At the GFN1-xTB (tight binding) level, SnGeSi3 (R3m) (-1% biaxial strain in the (0001) plane) shows a volume of 24.0 Å³ per atom.
According to PBEsol, ordered Ta0.5Nb0.5N (P-6m2) (+3% biaxial strain in (0001), no Poisson relaxation) has a mean distance to the nearest neighbour of 2.232 Å, a shortest distance from N to its first shell of neighbours of 2.229 Å and a longest distance from N to its first shell of neighbours of 2.242 Å.
According to PET-OMat-S (machine-learned potential), Co7NiSi8 (R3) (+1.5% biaxial strain in the (0001) plane) has an energy relative to the unstrained cell of 5.842 meV/atom and a mean in-plane stress, positive in tension of 5.699 GPa.
At the LDA level, ordered In0.5Ga0.5Se (R3m) (+2.4% strain applied along the [11-20] axis) shows an energy relative to the unstrained cell of 3.206 meV/atom and a uniaxial stress, positive in tension of 1.610 GPa.
At the PET-OMat-S (machine-learned potential) level, W3Nb2Ta (Pm) shows a volume of 17.1 Å³ per atom.
According to PBE, Ta2NbO6 (P-3m1) has a calculated band gap of 0.00 eV.
According to PBEsol, ZnBe3Se4 (R3m) (at the lattice parameters of Be3ZnS4) has a static permittivity of 7.8.
According to GW (G0W0@PBEsol), MgTiO3 (magnesium titanate) (P4mm) has a calculated smallest direct gap of 5.096 eV. In the lab, MgTiO3 (R-3) shows a band gap of 3.7 eV (298 K).
According to PBEsol, cubic perovskite LaScO3 (Pm-3m) has a density of 5.888 g/cm³, a mean distance to the nearest neighbour of 2.181 Å, a lattice constant a of 4.029 Å and a mean distance from the Sc site to its 6 nearest neighbours of 2.014 Å. Experiment gives LaScO3 (perovskite, Pnma) a density of 5.786 g/cm³ (from unit-cell volume).
According to PBEsol, ordered InP0.5Sb0.5 (R-3m) (+1% equibiaxial strain in (0001)) has a strain normal to the (0001) plane of -1.047 %.
According to rev-vdW-DF2, pyrite-type ruthenium disulfide has a volume of 14.9 Å³ per atom. Experimentally, it has a volume of 14.72 Å³/atom (diffraction).
At the r2SCAN+rVV10 level, In6PAs2Sb3 (Cm) (-0.5% equibiaxial strain in (100)) shows a density of states within about 0.4 eV of the Fermi level of 0.392 states/eV per atom.
At the rigid-ion Morse (force field) level, SnZrBa2O6 (Fm-3m) (-1.5% strain applied along the [111] axis) shows a volume of 14.3 Å³ per atom.
According to PBEsol, CuAgCo (Imm2) has a volume of 12.9 Å³ per atom.
According to LDA, Pb6SnSe7 (I4/mmm) (-1% uniaxial strain along [001]) (remark: doubtful: the gap is so narrow that the bands may be crossed or inverted) has a calculated smallest direct gap of 0.086 eV.
According to PBE, ZnNi2La (P63/mmc) (+1.5% equibiaxial strain in (10-10)) has a volume of 16.9 Å³ per atom.
According to LAK, C3Si (P3m1) (remark: doubtful: it includes the strain energy of another functional's geometry) has an energy of formation of 0.43 eV per atom.
According to PBE, tetragonal CoLa2O4 (I4/mmm) (+1% strain applied along the [100] axis) (remark: doubtful) has a net moment of 0.30 μB per atom.
At the HSE06 level, MgB2F8 (P-3m1) shows a calculated band gap of 10.46 eV.
According to MACE-MPA-0 (machine-learned potential), Ni4CoSi10 (C2/m) has a lowest optical phonon at the zone centre (negative if imaginary) of 96.75 cm⁻¹.
At the GFN1-xTB (tight binding) level, GaAlP2 (P3m1) (P3m1 order with 12% unlike pairs) shows an energy relative to the P3m1 order with 38% unlike pairs of 18.32 meV/atom.
At the GFN1-xTB (tight binding) level, ordered Mo0.75W0.25S2 (Imm2) (+1.5% equibiaxial strain in (010)) (remark: doubtful: it relaxed to a cell whose proportions differ from the given one's by over 8%) shows a hole mass (harmonic mean over directions) of 0.882 m_e, an energy relative to the unstrained cell of 4.815 meV/atom and a mean in-plane stress, positive in tension of 2.864 GPa.
According to PBEsol, Sr2NbSnO6 (P4/mmm) (at 2.5 GPa) has a lattice constant a of 5.711 Å, a lattice constant c of 4.022 Å, a density of 6.112 g/cm³, a mean distance to the nearest neighbour of 2.178 Å and a mean distance from the Nb site to its 6 nearest neighbours of 2.010 Å.
At the revPBE level, MgSrOS (R3m) (at p = 16 GPa) shows a calculated band gap of 2.52 eV.
According to PBEsol+D3, a 2D sheet of Sb2Se3 (antimony selenide) (ε_biax = -1% in plane) has an electron affinity of 4.27 eV.
At the PET-OMAD-S (machine-learned potential) level, LaSc2S4I (P4/mmm) shows a shear modulus (Hill average) of 12.71 GPa, a Young's modulus (Hill average) of 35.12 GPa, an elastic constant C11 of 78.19 GPa, an elastic constant C12 of 53.86 GPa, an elastic constant C13 of 31.82 GPa and an elastic constant C33 of 64.26 GPa.
At the MACE-MPA-0 (machine-learned potential) level, Cr3Ge (Pm-3m) (-2.25% biaxial strain in the (111) plane) shows an energy relative to the unstrained cell of 12.63 meV/atom and a mean in-plane stress, positive in tension of -7.717 GPa.
According to PBE, Ba2ZrVS6 (P-3m1) has a density of states within about 0.2 eV of the Fermi level of 0.363 states/eV per atom, a spin polarisation near the Fermi level of 57.48 % and a largest spin moment on one atom of 0.498 μB.
According to r²SCAN, a 2D sheet of BN (boron nitride) has an ionization potential of 6.04 eV.
At the PBEsol level, AlMo2Zr3N6 (P3m1) (+1.5% strain applied along the [0001] axis) shows a mean transverse strain of -0.390 %.
According to PBE+U, Ag5FeSi2O8 (C2) has a largest spin moment on one atom of 4.240 μB.
According to PBEsol, ordered Sc0.5Al0.5N (R3m) has a static permittivity of 11.2.